orthorhombic CS₂ [Pbcn], at 2 GPa by rVV10 => computed VBM–CBM gap 2.08 eV
rhombohedral Fe₆Si [R3̄m] by GGA-PBEsol => atomic volume 10.7 Å3/atom
trigonal Zr₂SnS₂Se₄ [P3m1] by MS-PBEl (remark: doubtful: it includes the strain energy of another functional's geometry) => formation energy -1.05 eV per atom
rhombohedral AgBiTe₂ [R3̄m], started as P-3m1 by r²SCAN+rVV10 => formation energy -0.19 eV per atom
rhombohedral NaCN [R3m] by HSE12 => computed VBM–CBM gap 7.45 eV
hexagonal FeB [P6̄m2] by MACE-MPA-0 (machine-learned potential) => atomic volume 8.3 Å3/atom; vs lab value: FeB (Pnma): volume 8.23 Å³/atom (300 K, diffraction)
trigonal Ti₈Al₄CN₃ [P3̄m1], -2% uniaxial strain along [1-100] by GGA-PBEsol => atomic volume 12.9 Å3/atom
trigonal VMo₂TaSe₈ [P3m1], +1.5% uniaxial strain along [11-20] by SCAN => net magnetization 0.14 μ_B/atom
RhAu8 [I4/mmm] by r2SCAN meta-GGA => cell length a 8.632 Å, c 4.136 Å, mass density 18.09 g/cm³, average distance from each atom to its closest neighbor 2.842 Å, shortest Rh–X distance (X in the first shell) 2.853 Å, longest Rh bond length in the first coordination shell 2.877 Å
C5H5ClIP [P21/m] by r²SCAN+D3(BJ)-ATM => computed minimum direct energy gap 3.257 eV
tetragonal Ni₂InSn₃ [P4̄m2] by BEEF-vdW => electronic DOS in a window of about ±0.4 eV centered on the Fermi energy 0.365 states/eV per atom
TiGa7 [Fm-3m], +1% biaxial strain in the (001) plane by HSEsol => atomic volume 16.4 Å3/atom
rhombohedral Sc₄AgNi₂Hg [R3̄m] by PET-OMat-S (machine-learned potential) => c44 22.66 GPa, Poisson's ratio νH in the Hill approximation 0.375, longitudinal sound velocity vl (polycrystalline) 4.246 km/s, polycrystalline transverse sound velocity 1.899 km/s, elastic Debye temperature θD 241.1 K
C2F6Hg2O6S2 [P-1], at 1.5 GPa by rVV10 (remark: doubtful) => electron band mass 6.00 mₑ
trigonal Al₆Se₅S [P3m1] by rev-vdW-DF2 => formation energy -0.78 eV per atom
Co6GaAl5 [Cmmm], +1% biaxial strain in the (001) plane by r2SCAN meta-GGA => cell length a 4.038 Å, cell length b 12.11 Å, c 5.611 Å, mass density 6.757 g/cm³, average distance from each atom to its closest neighbor 2.453 Å, shortest Co–X distance (X in the first shell) 2.448 Å
tetragonal Hf₂GeSiO₈ [P4̄m2], +0.5% biaxial strain in the (001) plane by HSE06@PBE => computed minimum direct energy gap 4.901 eV
tetragonal CdHfN₂ [I4₁/amd] by HSE06 hybrid DFT => computed VBM–CBM gap 1.61 eV
KCdCO3F [P-6m2] by r2SCAN meta-GGA => cell length a 5.052 Å, c 4.436 Å, mass density 3.904 g/cm³, average distance from each atom to its closest neighbor 1.763 Å, shortest F–X distance (X in the first shell) 2.218 Å, longest F bond length in the first coordination shell 2.218 Å; vs lab value: a = 5.129, c = 4.428 Å (hexagonal KCaCO3F-type, 300 K, powder XRD)
orthorhombic La₄Cu₄As₃P [Imm2], at 6 GPa by PET-OMat-S (machine-learned potential) => atomic volume 20.0 Å3/atom
monoclinic IrRu₄Ni₃ [P2/m] by HSE06 hybrid DFT => computed VBM–CBM gap 0.00 eV
monoclinic Y₃Co₂Pb₃ [C2/m] by MACE-MPA-0 (machine-learned potential) => lowest q = 0 optical phonon frequency ν_opt (minus sign if imaginary) 49.49 cm-1
3R-MoS₂ [R3m], +6.75% shear strain between [11-20] and [0001] by DFT-LDA => E_strained − E_unstrained 5.922 meV per atom, shear stress τ 1.586 GPa
rhombohedral Cu₂AlInO₄ [R3̄m] by r²SCAN+D3(BJ)-ATM => atomic volume 11.7 Å3/atom